Calculated properties

When pyrochlore Pr2Zr2O7 is calculated with r2SCAN meta-GGA, the volume is 14 Å³ per atom.
When In3AsO7 (No. 63) is calculated with r²SCAN+rVV10, the volume is 11 Å³ per atom.
We ran r2SCAN meta-GGA on CsCl-type LiAg (No. 221) and found that its volume is 16 Å³ per atom. Experiment gives it a volume of 15.90 Å³/atom (diffraction).
We ran HSEsol on PbMg7Cd24Te32 (Fmm2) and found that its volume is 34 Å³ per atom.
We ran r2SCAN meta-GGA on Mn5Ge2Si (No. 63) and found that its volume is 13 Å³ per atom.
When Ba3In2 (No. 15) is calculated with r²SCAN+rVV10, the volume is 41 Å³ per atom.
We ran r²SCAN+rVV10 on Cu17Sn2 (No. 166) and found that its volume is 13 Å³ per atom.
When ZnScGaO4 (No. 74) is calculated with HSE06 hybrid DFT, the volume is 11 Å³ per atom.
We ran r2SCAN meta-GGA on NaBrO2 (P21/c) and found that its volume is 17 Å³ per atom.
We ran r2SCAN meta-GGA on TlTaS3 (Pnma) and found that its volume is 24 Å³ per atom. In experiments on it, the volume is 22.97 Å³/atom (diffraction).
When TmPt7 (No. 225) is calculated with r2SCAN meta-GGA, the volume is 16 Å³ per atom.
We ran r2SCAN meta-GGA on chalcopyrite CuGaS2 and found that its volume is 19 Å³ per atom. In the lab, CuGaS2 (I-42d) shows a volume of 18.75 Å³/atom (diffraction).